Simulation summary

crystal; space group; system; functional; result; expt.
F5KRb4; I4/m; -; r2SCAN meta-GGA; volume 22 Å3/atom; -
alpha-MnTe; P6_3/mmc; -; HSE06 hybrid DFT; calculated bandgap 1.4 eV; optical gap = 1.35 eV (hexagonal, 80 K, optical absorption)
BaI2; P-3m1; -; r2SCAN+rVV10; "theoretical density 4.23 g cm⁻³; cohesive energy (E_coh) 3.70 eV/atom"; "BaI2 (C23, Pnma): density = 5.15 g/cm³; BaI2 (Pnma): cohesive energy = 244.8 kcal/mol (298 K)"
ZnAl2Te4; I-4; -; r2SCAN+rVV10; formation energy -0.6 eV/atom; -
Br8ThTi; P-43m; -; r2SCAN+rVV10; "theoretical density 3.46 g cm⁻³; formation energy with respect to competing phases 208 meV/atom; cohesive energy (E_coh) 3.76 eV/atom"; -
rutile O2Pt; P4_2/mnm; -; HSE06 hybrid DFT; calculated bandgap 0.6 eV; O2Pt (P-3m1): band gap = 1.3 eV (film, optical)
BiTiSbO6; P-31c; -; HSE06, of the electrons alone, at long wavelengths; "refraction index 2.226; n_max − n_min 0.058"; -
CdO2Sr; P6_3mc; -; r2SCAN meta-GGA; volume 17 Å3/atom; -
KLiS; P4/nmm; temperature: 300, doping: 19; r2SCAN meta-GGA; "conductivity mass of electrons (n = 10¹⁹ cm⁻³, T = 300 K) 0.39 m0; Nv*K* (n-type, 10¹⁹ cm⁻³, 300 K) 0.9; maximum n-type power factor at 300 K (τ = 10 fs) 2.5 μW/(cm K²); maximum n-type power factor along the best axis at 300 K (τ = 10 fs) 3.0 μW/(cm K²); thermoelectric power factor (PF) anisotropy ratio, best/worst axis, with electron doping optimized for the best axis (T = 300 K) 1.3; m*_cond (10¹⁹ holes/cm³, 300 K) 1.61 m0"; -
Tl3BO3; P63/m; -; r2SCAN meta-GGA; volume 20 Å3/atom; volume = 20.09 Å³/atom (diffraction)
Cd4P2Se; P4_2/nmc; -; r2SCAN meta-GGA; formation energy -0.3 eV/atom; -
Li7Zn5Ge3; P3m1; -; r2SCAN meta-GGA; net magnetization 0.0 μ_B/atom; -
Gd2H4IrPt; Amm2; -; r2SCAN meta-GGA; volume 13 Å3/atom; -
IO3Tl; R3m; -; r2SCAN+rVV10; net magnetization 0.0 μ_B/atom; -
LaBi2O4I; P4/mmm; -; r2SCAN+rVV10; "theoretical density 8.05 g cm⁻³; formation energy with respect to competing phases -66 meV/atom; cohesive energy (E_coh) 4.88 eV/atom"; -
CaCuZn; Pnma; -; DFT (PBEsol); formation energy -0.2 eV/atom; -